Simulation summary

## ordered Cd0.25Zn0.75O (space group Pmn2_1, #31), magnesium-on-cadmium substitution, 1/4 substitution
LDA results
calculated maximum bandgap in the neighbourhood of the Fermi energy: 0.686 eV
calculated energy separation between the highest filled and lowest empty states: 0.686 eV
observed: Cd0.25Zn0.75O (alloy, P63mc): band gap = 2.46 eV (film, near-band-edge luminescence)

## silicon dioxide (SiO2) (space group I4_1/amd, #141)
HSE06 results
calculated maximum bandgap in the neighbourhood of the Fermi energy: 7.444 eV
calculated energy separation between the highest filled and lowest empty states: 7.444 eV
observed: SiO2 (amorphous, fused silica): band gap = 9.0 eV (298 K)